DFT results

compound & space group & system & theory & remark & calculated band gap [eV] & experiment \\
\hline
FeB-type ZrSi & - & - & PBEsol & - & 0.00 & band gap = 0 eV (B27, metallic, no gap) \\
VInO$_4$ & I4$_1$/a, tetragonal & ε_[110] = +1.5%, uniaxial & HSE06 & doubtful: the step to a band edge, which was taken from another method's bands, may not hold here & 3.06 & - \\
HfZr2TiN4 & Pmm2 & - & LDA & - & 0.00 & - \\
AlCl₃ & C2/m, No. 12 & (001) biaxial strain, ε = +2.4% & PBE+D3 & - & 4.89 & - \\
ordered W$_{0.25}$Mo$_{0.75}$S$_{1.25}$Se$_{0.75}$ & Cm, monoclinic & +2.4% isotropic strain within the (100) plane & GFN1-xTB (tight binding) & - & 1.14 & - \\
Sn$_2$CuAu & P$\bar{3}$1m, trigonal & ε_[1$\bar{1}$00] = -1.2%, uniaxial & PBE+D3(BJ) & - & 0.00 & - \\
MgGe$_2$TiO$_5$ & P3m1, trigonal & in the MgGe$_2$HfO$_5$ lattice & optB88-vdW+U & - & 0.23 & - \\
Si$_3$CSn$_2$ & P3m1, trigonal & under 4 GPa & PBEsol & - & 0.00 & - \\
NbBiCa$_2$O$_6$ & Pmm2, orthorhombic & - & HSE06@PBE & - & 2.58 & - \\
PbFe2HfO6 & R3 & - & PBE & - & 0.89 & - \\
β-VAg$_3$O$_4$ & - & under 4 GPa & PBEsol & - & 0.39 & - \\
GeSi$_2$ & P3m1, trigonal & - & HSE06@PBE & - & 1.09 & - \\
InLiTe$_2$ & P3m1, trigonal & - & HSE06 & - & 0.52 & InLiTe2 (chalcopyrite, I-42d): band gap = 1.46 eV \\
Co3Mn & Pm-3m & +0.5% biaxial strain in the (001) plane & PBE & doubtful & 0.00 & - \\
ordered Hf$_{0.25}$Zr$_{0.5}$Ti$_{0.25}$O$_2$ & Cmmm, orthorhombic & -3% isotropic strain within the (001) plane & HSE06 & - & 4.24 & - \\
MoSSe & P$\bar{3}$m1, trigonal & - & r2SCANh & - & 1.23 & MoSSe (Janus 1H monolayer, P3m1): optical gap = 1.75 eV (monolayer, 77 K, photoluminescence) \\
Al$_2$LuScO$_6$ & P2$_1$/c, monoclinic & under 3 GPa & HSE06 & - & 4.88 & - \\
SnTiS$_2$Se$_2$ & P3m1, trigonal & -1% isotropic strain within the (0001) plane & PBE & - & 0.00 & - \\
Ge3Si3N8 & C2 & +3% biaxial strain in the (100) plane & PBEsol & - & 2.71 & - \\
ScAuBr$_4$ & C2/m, monoclinic & - & LDA (VWN) & - & 0.65 & - \\
Pd$_9$Re & P$\bar{6}$m2, hexagonal & - & PBEsol & - & 0.00 & - \\
ordered MoS$_{0.5}$Se$_{1.5}$ & - & 2D form, uniaxial strain of +2% in the sheet plane, transverse to the shortest primitive vector & HSEsol & - & 2.04 & - \\
ordered HfS$_{1.5}$Se$_{0.5}$ & Imm2, orthorhombic & - & HSE06@PBE & - & 1.06 & - \\
3C-SiC & - & +1% isotropic strain within the (001) plane & HSE06@PBE & - & 2.08 & unstrained SiC (β, sphalerite, F-43m): band gap = 2.3 eV (298 K) \\